Calculated properties

Formula  Space group  Case  Functional  Remark  Result  measured
MgHfAu4Zn2  P4/mmm  -  optB88-vdW  doubtful: it includes the strain energy of another functional's geometry  heat of formation -0.43 eV atom⁻¹  -
Cs₂MgH₄  I4/mmm  -  vdW-DF2  without LO-TO splitting  highest phonon wavenumber at q = 0 (without LO–TO splitting) 1008 1/cm  -
AlAsO₄ (aluminum orthoarsenate)  P3₁21  -  r2SCAN  -  unit-cell edge length a 5.034 Å; length of lattice vector c 11.27 Å; theoretical density 3.343 g cm⁻³; ⟨d_NN⟩ 1.687 Å  a = 5.027, c = 11.213 Å (293 K, diffraction), density 3.25 g/cm³ (trigonal, 298 K)
ordered Mg₀.₂₅Zn₀.₇₅Se  Pm  -  vdW-DF2  -  heat of formation -0.91 eV atom⁻¹  -
Au₂Al₂STeSe₂  C2  -  vdW-DF-cx  doubtful  hole effective mass (harmonic mean over directions) 0.636 m0  -
NaKTl2Br4  Cmmm  -  r2SCAN  -  heat of formation -1.50 eV atom⁻¹  -
In₃GaP₃Sb  R3m  +1.5% uniaxial strain along [1-100]  PBEsol  without LO-TO splitting  highest phonon wavenumber at q = 0 (without LO–TO splitting) 344 1/cm  -
CuPt-ordered InAlP2  R3m  at 1.5 GPa  PBEsol  -  wavenumber of the lowest-lying optical phonon at the Brillouin zone centre (negative if imaginary) 72.48 1/cm; average lattice thermal conductivity at 300 K 35.48 W/(m·K); lattice contribution to the thermal conductivity normal to the c axis at 300 K 39.68 W/(m·K); c-axis κ_lat at 300 K 27.08 W/(m·K); isotropic average of the lattice thermal conductivity tensor at 300 K in the absence of isotopic disorder 35.60 W/(m·K)  -
Bi3SbS3Te3  Pm  -2.4% uniaxial strain along [010], other dimensions held  r2SCAN+D3(BJ)  without LO-TO splitting  highest phonon wavenumber at q = 0 (without LO–TO splitting) 242 1/cm  -
ScPdAu₄  C2/m  -  PET-OMAD-S (machine-learned potential)  -  volume 16.7 Å3/atom  -
tetragonal yttrium orthoniobate  I4₁/a  -  mTASK  -  calculated smallest valence-to-conduction band gap at the same k-point 5.300 eV  YNbO4 (C2/c): band gap 4.4 eV (transmittance)
WPt5  P-62m  at 6 GPa  EAM (force field)  without LO-TO splitting  highest phonon wavenumber at q = 0 (without LO–TO splitting) 159 1/cm  -